First-principles data

GdMnPb (space group P63/mmc) was studied in GGA-PBE (remark: not the ground state), where its DOS within ~0.2 eV of E_F equals 1.551 states/eV per atom, its spin polarization near E_F equals -52.87 % and its highest spin magnetic moment among all atomic sites equals 6.688 μB.

L12 MnNi3 was studied in r²SCAN, where its mean atomic volume equals 11.2 Å³ per atom. In the lab, it shows a volume of 11.60 Å³/atom (diffraction).

Ti2SiPb (space group P-6m2) was studied in GGA-PBEsol, where its DOS within ~0.2 eV of E_F equals 0.625 states/eV per atom.

Within GGA-PBE, wurtzite InP (space group P63mc) is found to have a mean atomic volume of 26.4 Å³ per atom. Measurements on InP (F-43m) find a volume of 25.41 Å³/atom (diffraction).

MnZnSe2 (space group C2/m) (-1% (001) biaxial strain) was studied in GGA-PBEsol, where its unit-cell parameter a equals 6.494 angstrom, its b lattice parameter equals 3.725 angstrom, its lattice parameter c equals 6.096 angstrom, its ρ equals 6.267 g/cc, its average nearest-neighbour interatomic distance equals 2.638 angstrom and its shortest Zn–X distance (X in the first shell) equals 2.635 angstrom. When unstrained Zn0.5Mn0.5Se (alloy, wurtzite, P63mc) is measured, the density is 4.7869 g/cm³ (X-ray density, X-ray diffraction).

Within MACE-MPA-0 (machine-learned potential), Bi2RuAlO6 (space group P4/mmm) is found to have a lowest Γ-point phonon frequency excluding acoustic modes (imaginary reported as negative) of -253.4 cm^-1.

Within HSE06@PBE, a sheet of CdSn3O4 (+1% uniaxial strain in its plane, at right angles to a shortest lattice vector) is found to have a calculated bandgap of 2.64 eV.

6H-SiC (space group P63mc) was studied in r²SCAN, where its electron band mass equals 0.59 m₀. When SiC (P63mc) is measured, the electron mass is 0.61 m_e (6H).